Computed values

With DFT-PBE, we obtain for CaMg2P2 [P-3m1] an atomic volume of 21.7 Å3/atom.

With DFT (r2SCAN), we obtain for Ra₃Fe₄O₈Cl₂ [C2/m] a largest site-resolved magnetic moment of 3.46 μB, a saturation magnetization of 0.00 T and an energy of the lowest non-ferromagnetic order relative to the ferromagnetic state of -514 meV per magnetic atom.

With hybrid DFT (HSE06), we obtain for 2H-tantalum disulphide a computed band gap Eg of 0.00 eV.

With r2SCAN+D4, we obtain for HS₂O₃Cl₃ [P1] (no spin) an atomic volume of 19.6 Å3/atom.

In experiments on CsI (Pm-3m), the volume is 47.62 Å³/atom (diffraction). With r2SCAN+U, we obtain for CsI [Fm-3m] an atomic volume of 59.0 Å3/atom.

With DFT (r2SCAN), we obtain for TmMg₅Tl₃ [Amm2] an atomic volume of 23.6 Å3/atom.

When WB2 (hexagonal) is measured, the density is 12.75 g/cm³. Calculations on ReB2-type tungsten diboride with DFT-PBE yield a crystal density of 11.83 g cm⁻³, a cohesive energy of 7.33 eV per atom and a total density of states (TDOS) at EF of 0.11 per eV per atom.

With r2SCAN+rVV10, we obtain for SrNi6C2 [Fd-3m] a ΔEf of 0.00 eV per atom.

With hybrid DFT (HSE06), we obtain for NaMgSb [P4/nmm] a computed minimum vertical gap between the valence and conduction bands of 1.72 eV.

With DFT (r2SCAN), we obtain for Ba₂RhH₅ [P4/nmm] a ΔEf of -0.64 eV per atom.

With r2SCAN+rVV10, we obtain for Rb₂GeS₃ [C2/m] a crystal density of 3.14 g cm⁻³, a ΔE vs. competing phases of -28 meV/atom and a cohesive energy of 3.62 eV per atom.

With r2SCAN+rVV10, harmonic, we obtain for CsCuWSe₄ [I4̄] (element: Cs) a lowest zone-centre optical mode frequency calculated with r2SCAN (negative if imaginary) of 49 cm-1, a r2SCAN wavenumber of the highest optical mode at Γ excluding the non-analytical term of 306 cm-1, a lowest cell-doubling phonon frequency (r2SCAN, negative if imaginary) of 27 cm-1, a max. imag. phonon freq. (r2SCAN, listed as negative, 0 if none) of 0 cm-1, a maximum phonon wavenumber at the r2SCAN level of 317 cm-1 and an average phonon frequency (r2SCAN) of 138 cm-1.

Calculations on lithium zirconium nitride [P3̄m1] with r2SCAN+rVV10 yield a crystal density of 4.40 g cm⁻³ and a cohesive energy of 5.12 eV per atom.

Calculations on K₂PdBr₂Cl₂ [C2] with hybrid DFT (HSE06) yield a computed minimum vertical gap between the valence and conduction bands of 3.03 eV.

Calculations on RbV₂O₄ [C2/m] with DFT-PBE yield a largest site-resolved magnetic moment of 1.13 μB, a saturation magnetization of 0.35 T, an absolute value of the spin polarization at EF of 100 % and an energy of the lowest non-ferromagnetic order relative to the ferromagnetic state of 0.0 meV per magnetic atom.

Calculations on Li₂WO₄·H₂O [P2₁] with r2SCAN+rVV10 yield a crystal density of 3.92 g cm⁻³, a ΔE vs. competing phases of 30 meV/atom and a cohesive energy of 5.04 eV per atom.